DFT results

Within DFT (r2SCAN), the CaMo3Se4(0 0 1) surface (P-1, #2) (remark: may be polar) is found to have a surface energy σ of 0.58 J m⁻².
Within DFT (r2SCAN), KBa6TaSi6F42 (R-3, #148) is found to have a shear elastic modulus of 25 GPa and an elastic modulus of 63 GPa.
Within DFT (r2SCAN), the TiSi39C40(1 0 0) surface (Pm, #6) (remark: may be polar) is found to have a surface energy σ of 3.10 J m⁻².
The (100) surface of Li3Ti3Ta5Ir8Si8 (Amm2) was studied in DFT (r2SCAN), where its surface energy σ equals 2.45 J m⁻².
Within DFT (r2SCAN), MgAuScO3 (P21/m, #11) is found to have a volumetric mass density of 7.12 g/cm³, a decomposition energy (negative if stable) of 49 meV/atom and a cohesion energy of 5.51 eV/atom.
Within r2SCAN+rVV10, the CdSiN2(2 1 0) surface (Pna21, #33) is found to have a surface energy σ of 2.05 J m⁻².
Ni2CuAl (P4/mmm, #123) was studied in DFT (r2SCAN), where its V/N equals 11.2 Å³/atom.
Within r2SCAN+rVV10, RbNaIn2F6 (Pc, #7) is found to have a shear elastic modulus of 22 GPa and an elastic modulus of 56 GPa.
Within DFT (r2SCAN), KAl7Si2F30 (R-3, #148) is found to have a volumetric mass density of 3.09 g/cm³, a decomposition energy (negative if stable) of 24 meV/atom and a cohesion energy of 5.25 eV/atom.
MnFeCo2 (P4/mmm, #123) was studied in r2SCAN, from the Fermi surface, where its mean free-carrier plasma frequency ω_pl equals 4.48 eV.
Al2Si9C9O4 (P3m1, #156) was studied in r2SCAN+rVV10, where its net magnetization equals 0.00 μB/atom.
Within hybrid DFT (HSE06), Y4C7 (P21/c, #14) is found to have a formation energy from the elements of -0.35 eV/atom.
Within r2SCAN+rVV10, BaMg2Sb2 (P-3m1, #164) is found to have a hydrogenic donor binding energy of 38.4 meV, a donor Bohr radius of 12.4 angstrom and a static relative permittivity ε_r screening a point charge of 14.3.
Within DFT (r2SCAN), Hf3Rh4Si4 (Immm) is found to have a shear elastic modulus of 98 GPa and an elastic modulus of 253 GPa.
Laves phase CsBi2 (Fd-3m) was studied in r2SCAN+rVV10, where its V/N equals 37.9 Å³/atom.
A Li atom occupying a Mg lattice site in AgMgSeI (Pca21, #29) was studied in the study of a defect (r2SCAN+rVV10, against HSE06's band edges, with one trapped carrier's self-interaction removed), where its defect formation energy E_f (E_F at midgap, most favorable chemical potentials) equals 0.47 eV.
Pd5PtSnSi2 (Pm) was studied in DFT (r2SCAN), where its formation energy from the elements equals -0.64 eV/atom.
Within DFT (r2SCAN), tetrarooseveltite (BiAsO4) is found to have an ε_elec from r2SCAN of 4.95.
TiNb4Se8 (P63/mmc, #194) was studied in r2SCAN+rVV10, where its formation energy from the elements equals -1.16 eV/atom.
Within DFT (r2SCAN), the Sr2AgO3(1 2 1) surface (Immm, #71) is found to have an electron work function of 3.38 eV.
NaGdO2 (I41/amd, #141) (ion: H, by: interstitial, directions: 3) was studied in a search for hops corrected in HSE06 (with a learned potential, which alone relaxed some or all structures) (remark: here with no correction for the supercell's size), where its HSE06 3D percolation barrier for interstitial H migration equals 0.94 eV.
the RbScTe2(3 0 1) surface (I4/mcm, #140) was studied in r2SCAN+rVV10, where its surface energy σ equals 0.36 J m⁻².
the Pd3Te2(01-12) surface (R32, #155) was studied in DFT (r2SCAN), where its surface energy σ equals 0.62 J m⁻².
Within DFT (r2SCAN), Hf2Ta5W2N10 (Pmm2, #25) is found to have a compression modulus of 264 GPa.
Within DFT (r2SCAN), KCr6Te8 (P-3, #147) is found to have a largest local moment of 3.54 μ_B, a μ_0M of 0.61 T, an unsigned degree of spin polarisation at E_F of 100 % and an energy change from FM to the most stable non-FM ordering of 54 meV per magnetic atom.
Within DFT (PBEsol), half-Heusler NbCoGe is found to have a theoretical energy gap of 1.09 eV.
MgCu4In (F-43m, #216) was studied in DFT (r2SCAN), where its compression modulus equals 114 GPa.
A dilute Cu solute in Nb4WSi3 (I4/mcm) was studied in DFT (r2SCAN), where its Cu solution enthalpy equals 0.39 eV, its E_sol(Cu) at the solubility limit equals 0.55 eV, its change in supercell volume due to one Cu atom equals -0.2 Å³ and its solution enthalpy difference (at saturation minus from the element) equals 0.16 eV.
Within DFT (r2SCAN), the Li7AgCo8C32O32(11-20) surface (R3m, #160) (no spin) (remark: perhaps lowered by a distortion) is found to have a surface energy σ of 0.56 J m⁻².
OsSbS (Fdd2, #43) was studied in r2SCAN+rVV10, where its theoretical energy gap equals 0.91 eV. In experiments on OsSbS (P21/c), the band gap is 1.2 eV (powder, 300 K, handbook value).
Ti7V2Sn2C8 (R-3m, #166) was studied in DFT (r2SCAN), where its formation energy from the elements equals -0.77 eV/atom.
Within r2SCAN+rVV10, Cs2BeSiTe4 (C2, #5) is found to have a V/N of 37.5 Å³/atom.